Computed values

Crystal  Symmetry  Case  Functional  Remark  Volume [Å³ per atom]  measured
rhombohedral F<sub>6</sub>NiPd  R-3, no. 148  -  HSE06  -  12.3  -
cubic FeRu<sub>3</sub>Sc<sub>4</sub>  Im-3m, no. 229  -  HSE06  doubtful  16.8  -
YAu5  P4/mmm  -  optB88-vdW  -  19.8  -
monoclinic Cd<sub>3</sub>MgSe<sub>3</sub>Te<sub>3</sub>Zn<sub>2</sub>  Cm, no. 8  -  PET-MAD-S 1.6 (machine-learned potential)  -  29.4  -
Zr5Co4Cu  P4/mmm  -  PBEsol  -  15.7  -
trigonal Al<sub>2</sub>GaGe<sub>3</sub>P<sub>3</sub>S<sub>3</sub>  P31m, no. 157  -  LDA  -  21.0  -
SnSi7  R3m  -2% biaxial strain in the (0001) plane  PBEsol  -  20.9  -
orthorhombic MoW<sub>3</sub>  Pmm2, no. 25  -  EAM (force field)  -  16.6  -
orthorhombic AuI<sub>3</sub>Rb<sub>4</sub>  Cmmm, no. 65  P = 6 GPa  PBEsol+D3  doubtful: it relaxed to a cell whose proportions differ from the given one's by over 8%  33.6  -
tetragonal Cd<sub>2</sub>GeSe<sub>4</sub>  I-42m, no. 121  -  LDA  -  26.6  -
SnZrCl6  R-3  -  r2SCAN  -  28.0  -
monoclinic LaLuO<sub>6</sub>Y<sub>2</sub>  Pm, no. 6  +0.5% axial strain in the [100] direction  PET-OMAD-S (machine-learned potential)  doubtful: it relaxed to a cell whose proportions differ from the given one's by over 8%  14.1  -
tetragonal AlC<sub>2</sub>Hf  P4/mmm, no. 123  -  r2SCAN  -  11.4  -
rhombohedral Al<sub>5</sub>NP<sub>3</sub>Sb  R3m, no. 160  -  r2SCAN+SOC  -  19.9  -
YAu2Sn  I4/mmm  -  PET-MAD-S 1.6 (machine-learned potential)  -  21.6  -
triclinic Al<sub>2</sub>As<sub>2</sub>Ga<sub>2</sub>PSb  P1, no. 1  -  r2SCAN  -  23.6  -
tetragonal Hg<sub>2</sub>SeTe<sub>2</sub>Zn  I-4m2, no. 119  -  Stillinger-Weber (force field)  -  30.0  -
Pb5Se4Te  C2/m  -  SevenNet-0 (machine-learned potential)  -  31.2  -
cubic AuNiTe  F-43m, no. 216  -  r2SCAN  -  19.0  -
tetragonal CGa<sub>4</sub>N<sub>2</sub>O  I-42m, no. 121  -  mBEEF  -  11.8  -
cubic CaF<sub>8</sub>Hg<sub>3</sub>  Pm-3m, no. 221  -  r2SCAN  -  14.2  -
La3CuNi  Cmcm  -  MACE-MPA-0 (machine-learned potential)  -  26.1  -
tetragonal oxygen  P4<sub>2</sub>/mnm, no. 136  -  r2SCAN+D3(BJ)-ATM  -  18.0  -
SrCaSi  P42/mmc  -  PBEsol  -  32.9  SrCaSi (Pnma): volume 30.63 Å³/atom (diffraction)